Computed values

Within GFN1-xTB (tight binding), Al4 As1 Ga1 P4 (I-4) is found to have a lowest optical phonon at the zone centre (negative if imaginary) of 106.4 cm⁻¹.

Within HSE06 hybrid DFT, MgTi4Ag2Zn (R-3m) (remark: doubtful) is found to have a shear modulus (Hill average) of 35.32 GPa, a Young's modulus (Hill average) of 94.34 GPa, an elastic constant C11 of 183.0 GPa, an elastic constant C12 of 72.59 GPa, an elastic constant C13 of 36.78 GPa and an elastic constant C33 of 203.4 GPa.

Pb3 S3 Te4 Zn4 (R3m) was studied in PET-OMat-S (machine-learned potential), where its volume equals 31.3 Å³ per atom.

Within HSE06 hybrid DFT, NaMnO2 (P2/c) (-1.5% uniaxial strain along [001]) is found to have a largest spin moment on one atom of 3.711 μB. In experiments on unstrained NaMnO2 (C2/m), the ordered moment is 2.92 μB (for Mn, neutron powder diffraction).

Co2 Ge4 Ni2 Ti3 Zr1 (Pm) (under an applied pressure of 6 GPa) was studied in HSE06 hybrid DFT, where its volume equals 13.5 Å³ per atom.

Within rVV10, C5H5ClIP (P2_1/m) is found to have a lowest optical phonon at the zone centre (negative if imaginary) of 14.67 cm⁻¹.

Within r2SCAN meta-GGA, Co3Cu2AgIn2 (R3m) is found to have a density of 9.112 g/cm³, a mean distance to the nearest neighbour of 2.574 Å, a lattice constant a of 4.370 Å, a lattice constant c of 21.20 Å and a mean distance from the Cu site to its 14 nearest neighbours of 2.845 Å.

phosphorus (P) (R-3m) (+2.4% [0001] uniaxial strain, lateral dimensions fixed) was studied in rVV10, where its energy relative to the unstrained cell equals 0.952 meV/atom and its uniaxial stress, positive in tension equals 0.516 GPa.

α-carbon monoxide was studied in DFT-LDA, where its volume equals 14.7 Å³ per atom.

Within revTPSS, Ba1 In2 O4 (P2_1/m) is found to have a theoretical band gap of 2.33 eV. In experiments on Ba1 In2 O4 (monoclinic, P21/c), the band gap is 2.8 eV (powder, diffuse reflectance).

Within GGA-PBEsol, NbWMn4 (P-3m1) (remark: without LO-TO splitting) is found to have a highest zone-center phonon of 320 cm⁻¹.

Within SevenNet-0 (machine-learned potential), Ba1 Gd1 I1 O6 (P312) is found to have a lowest optical phonon at the zone centre (negative if imaginary) of 53.62 cm⁻¹.

Within GGA-PBEsol, Ag2ZrSSe2 (Cmc21) is found to have a theoretical band gap of 0.60 eV.

Within N12, Al2 Ni1 Sc1 (Cmcm) is found to have a density of states within about 0.2 eV of the Fermi level of 0.465 states/eV per atom.

Within PET-OMat-S (machine-learned potential), Ni1 Pd1 Si4 Ti2 (Pm) (remark: without LO-TO splitting) is found to have a highest zone-center phonon of 395 cm⁻¹.

Within GGA-PBEsol, Ga1 Pd1 Pt2 Sc4 (R-3m) is found to have a lowest optical phonon at the zone centre (negative if imaginary) of 33.56 cm⁻¹.

Within vdW-DF-cx, Ba3 Ge1 Hf1 O7 (I4mm) is found to have a hole mass (harmonic mean over directions) of 5.351 m_e.

Within HSE06 hybrid DFT, Al1 Na1 Se4 Si1 (I-4) (in the NaAlSiS4 lattice) is found to have a theoretical band gap of 4.11 eV.

Au2 Ga1 Mg2 (Immm) (+2% (010) biaxial strain) was studied in r2SCAN meta-GGA, where its volume equals 19.2 Å³ per atom.

Au2Ag6P (Immm) was studied in WC (remark: doubtful: it includes the strain energy of another functional's geometry), where its formation energy equals 0.05 eV per atom.

Within r2SCAN meta-GGA, barium manganite (BaMnO3) (P-3m1) (remark: not the ground state) is found to have a formation energy of -2.55 eV per atom.

Within HSE06 hybrid DFT, Al1 Cu2 Ga1 Se4 (Aem2) (+3.6% (001) biaxial strain) is found to have a theoretical band gap of 0.84 eV. When unstrained CuAl0.5Ga0.5Se2 (alloy) is measured, the band gap is 2.21 eV (single crystal, 10 K, from A exciton series, wavelength-modulated reflectivity).

Within rVV10, Pt3 S8 Ti1 (C2/m) is found to have an electron effective mass of 0.66 electron masses.

Within WC, CrRh (R-3m) (remark: not the ground state; doubtful: it includes the strain energy of another functional's geometry) is found to have a formation energy of 0.05 eV per atom.

Within GGA-PBEsol, BaMgAg2P2O8 (P-3) is found to have a static dielectric constant of 14.1.

Within r²SCAN+SOC, Ca1 Ge1 La1 Sn1 (Amm2) is found to have a volume of 28.6 Å³ per atom.

Within MACE-MPA-0 (machine-learned potential), In1 O3 Sc1 (P6_3/mmc) is found to have a formation energy of -2.66 eV per atom.

Cs2 Ir1 K1 O6 (Fm-3m) was studied in DFT-LDA (remark: doubtful: it includes the strain energy of another functional's geometry), where its formation energy equals -1.35 eV per atom.

Within SOGGA, Ba4AsBr5 (Immm) is found to have a volume of 38.4 Å³ per atom.

Within MACE-MPA-0 (machine-learned potential), B1 Lu1 Pd3 (Pm-3m) is found to have a volume of 15.6 Å³ per atom. When it is measured, the volume is 13.68 Å³/atom (diffraction).

Au6 In1 La2 (Fm-3m) was studied in r2SCAN meta-GGA (remark: doubtful), where its density of states within about 0.2 eV of the Fermi level equals 0.526 states/eV per atom.

Ge1 S4 Zn3 (Pmm2) was studied in N12, where its volume equals 21.0 Å³ per atom.